At the r²SCAN+rVV10 level, KHoS2 (I4/mcm) shows a volume of 26 Å³ per atom. Measurements on KHoS2 (R-3m) find a volume of 25.39 Å³/atom (303 K, diffraction).

At the r2SCAN meta-GGA level, NaEuBO3 (C2/c) shows a volume of 12 Å³ per atom.

According to r²SCAN+U+rVV10, LiNiPO4·3H2O (P3) has a volume of 8 Å³ per atom.

According to r2SCAN meta-GGA, CdMnCr4Se8 (F-43m) has a volume of 22 Å³ per atom.

According to r²SCAN+rVV10, Si2O3(OH)2·2H2O (Cc) has a volume of 12 Å³ per atom.

At the r2SCAN meta-GGA level, Ni2CoSe2 (C2) shows a volume of 15 Å³ per atom.

According to r2SCAN meta-GGA, Co2TeO6 (P21212) has a volume of 10 Å³ per atom.

According to r2SCAN meta-GGA, Pt2MnAl (P4/mmm) has a volume of 14 Å³ per atom.